Simulation summary

We ran PBEsol on ScAl2N3 (P3m1, No. 156) and found that its theoretical density is 3.333 g/cc, its mean nearest-neighbor separation is 1.925 Å, its lattice parameter along the a axis is 3.193 Å, its c is 7.953 Å and its mean Al-site bond distance (CN = 4) is 1.929 Å. Experiment gives C (R-3m) a volume of 8.74 Å³/atom (diffraction). We ran optB88-vdW on rhombohedral graphite (C) (R-3m) (started as C2/m) and found that its atomic volume is 9 Å3/atom. We ran PBE on Hf2TiCrN4 (P2/m, No. 10) and found that its ΔEf is -1.4 eV atom⁻¹. When La2Zr2O7 (Fd-3m, No. 227) (-1% uniaxial deformation along [110]) is calculated with PBEsol, the strain energy Es is 1.103 meV/atom and the axial stress under uniaxial loading (tensile positive) is -2.342 GPa. We ran LDA on a sheet of In4Se3S (+4% biaxial strain in its plane) and found that its electron effective mass m* is 0.17 mₑ. When Al2CO (R3m) is calculated with SevenNet-l3i5 (machine-learned potential), the Voigt–Reuss–Hill shear modulus is 61.56 GPa, the polycrystalline Young's modulus (Hill) is 162.2 GPa, the elastic modulus C11 is 260.6 GPa, the elastic modulus C12 is 120.0 GPa, the elastic modulus C13 is 89.73 GPa and the elastic modulus C33 is 224.9 GPa. In the lab, ThP (Fm-3m) shows a formation enthalpy of -83.2 kcal/mol (single crystal, 298 K). When ThP (Pm-3m) is calculated with PBEsol+SOC, the ΔEf is -1.2 eV atom⁻¹. In experiments on Pt3In (Pm-3m), the volume is 15.86 Å³/atom (diffraction). When L12 Pt3In is calculated with PBEsol, the atomic volume is 16 Å3/atom. When LaAl2P (P6222, No. 180) is calculated with PBE, the ΔEf is -0.4 eV atom⁻¹. When SrPbAsI (Pmm2) (at 2 GPa) is calculated with PBEsol, the atomic volume is 41 Å3/atom. We ran vdW-DF-cx on Pd2Si (P63/mmc) (on the lattice of Ni2Si) and found that its DOS near EF (about ±0.2 eV) is 0.315 states/eV per atom. When Hf5N5O2 (C2/m, No. 12) (-0.5% uniaxial deformation along [010]) is calculated with vdW-DF2, the atomic volume is 12 Å3/atom.